First-principles data

GaN, complex formed by a lithium interstitial and scandium on the gallium site (Li_{i}–Sc_{Ga}) by DFT (r2SCAN) => pairing energy (positive if bound) for Sc_{Ga} (q = 0) + Li_{i} (q = +1) -> (Sc_{Ga}-Li_{i}) (q = +1) 0.09 eV
PdTe [R3m] by DFT (r2SCAN) => V/N 22.7 A^3/atom [measured: PdTe (P63/mmc): volume = 21.17 Å³/atom (diffraction)]
bixbyite In2O3, lanthanum–vacancy pair moving on the indium sublattice, q = -3 by DFT (r2SCAN) => migration barrier for 3D percolation 2.43 eV, energy of the highest-lying transition state in which the impurity atom moves 1.65 eV
Ge(TeO3)2 [P21/c], Sb on Ge's site, in the growth that favours it most by r2SCAN with HSE06 band edges => E_f(q = +1, EF = E_VBM) -2.68 eV, E_f(q = 0, EF = E_VBM) 1.71 eV, E_f(q = -1, EF = E_VBM) 5.25 eV